Computed values

compound  symmetry  functional  energy of formation [eV per atom]  experiment
PbSn  R-3m  r2SCAN  0.13  -
PtSb  Fm-3m  PET-MAD-S 1.6 (machine-learned potential)  -0.23  PtSb (P63/mmc): formation enthalpy -105 kJ/mol (298.15 K, direct synthesis calorimetry)